Cs3Rb2(O2)4 (C2/m) by DFT-HSE06 -> sizes of the largest moments within atomic spheres (O) 0.32 μB
orthorhombic perovskite NaUO3 by DFT-HSE06 -> sizes of the largest moments within atomic spheres (U) 0.90 μB [experiment: ordered moment = 0.2 μB (for U, low-temperature neutron powder diffraction)]
CoAm2O4 (P-1) by DFT-HSE06 -> sizes of the largest moments within atomic spheres (Am) 5.43 μB, sizes of the largest moments within atomic spheres (Co) 2.50 μB, sizes of the largest moments within atomic spheres (O) 0.14 μB
SnVSbO6 (P42nm) by DFT-HSE06 -> sizes of the largest moments within atomic spheres (V) 1.54 μB
CrI3 (C2/m) by DFT-HSE06 -> sizes of the largest moments within atomic spheres (Cr) 3.18 μB [experiment: CrI3 (R-3): ordered moment = 3 μB (for Cr, 4 K, neutron powder diffraction)]
SrFe2F6 (C2/m) by DFT-HSE06 -> sizes of the largest moments within atomic spheres (Fe) 3.46 μB
RbCuSbCl6 (P1) by DFT-HSE06 -> sizes of the largest moments within atomic spheres (Cu) 0.65 μB
KScVCl6 (P-31c) by DFT-HSE06 -> sizes of the largest moments within atomic spheres (V) 2.50 μB
Sr2MgPtO6 (Fm-3m) by DFT-HSE06 -> sizes of the largest moments within atomic spheres (Pt) 0.65 μB, sizes of the largest moments within atomic spheres (O) 0.15 μB
BaYFe2O5 (Pmma) by DFT-HSE06 -> sizes of the largest moments within atomic spheres (Fe) 3.79 μB, sizes of the largest moments within atomic spheres (O) 0.14 μB
Tl2Mn3Cl8 (C2/m) by DFT-HSE06 -> sizes of the largest moments within atomic spheres (Mn) 4.48 μB
Na2Mn(SeO4)2·2H2O (P21/c) by DFT-HSE06 -> sizes of the largest moments within atomic spheres (Mn) 4.28 μB
monoclinic CuF2 by DFT-HSE06 -> sizes of the largest moments within atomic spheres (Cu) 0.82 μB [experiment: ordered moment = 0.75 μB (for Cu, at 1.9 K, by neutron diffraction, on a powder)]
ReOF4 (C2/c) by DFT-HSE06 -> sizes of the largest moments within atomic spheres (Re) 0.36 μB
Mn2Si2O7 (Cmcm) by DFT-HSE06 -> sizes of the largest moments within atomic spheres (Mn) 3.33 μB
BaFe3(CO3)4 (R3) by DFT-HSE06 -> sizes of the largest moments within atomic spheres (Fe) 3.48 μB
Mn2I3Cl (C2/m) by DFT-HSE06 -> sizes of the largest moments within atomic spheres (Mn) 4.52 μB
elpasolite Cs2NaCeF6 by DFT-HSE06 -> sizes of the largest moments within atomic spheres (Ce) 0.93 μB
CoH2Br2 (C2/m) by DFT-HSE06 -> sizes of the largest moments within atomic spheres (Co) 2.68 μB, sizes of the largest moments within atomic spheres (Br) 0.11 μB
NbSe2 (P63mc) by DFT-HSE06 -> sizes of the largest moments within atomic spheres (Nb) 0.61 μB
Na2Fe3(PO4)3 (C2/c) by DFT-HSE06 -> sizes of the largest moments within atomic spheres (Fe) 3.77 μB
Ag3CrO6 (Cmc21) by DFT-HSE06 -> sizes of the largest moments within atomic spheres (Ag) 0.28 μB, sizes of the largest moments within atomic spheres (Cr) 0.18 μB, sizes of the largest moments within atomic spheres (O) 0.12 μB
SrAuF4 (I4/mcm) by DFT-HSE06 -> sizes of the largest moments within atomic spheres (Au) 0.61 μB
FrTi2Cl7 (P21/m) by DFT-HSE06 -> sizes of the largest moments within atomic spheres (Ti) 0.78 μB
Ni2(SO4)3 (C2/c) by DFT-HSE06 -> sizes of the largest moments within atomic spheres (Ni) 1.78 μB, sizes of the largest moments within atomic spheres (O) 0.34 μB
NbP2S6 (P1) by DFT-HSE06 -> sizes of the largest moments within atomic spheres (Nb) 0.60 μB
MnSbPoO6 (Cc) by DFT-HSE06 -> sizes of the largest moments within atomic spheres (Mn) 3.33 μB
CoRh2F11 (Iba2) by DFT-HSE06 -> sizes of the largest moments within atomic spheres (Co) 2.75 μB, sizes of the largest moments within atomic spheres (Rh) 0.76 μB, sizes of the largest moments within atomic spheres (F) 0.14 μB
Cr2Ti5O13 (P-1) by DFT-HSE06 -> sizes of the largest moments within atomic spheres (Cr) 2.40 μB
La7ReCl12 (R-3) by DFT-HSE06 -> sizes of the largest moments within atomic spheres (La) 0.10 μB
NiTi2O5 (C2/c) by DFT-HSE06 -> sizes of the largest moments within atomic spheres (Ni) 1.71 μB
RbNi2F6 (Fd-3m) by DFT-HSE06 -> sizes of the largest moments within atomic spheres (Ni) 1.44 μB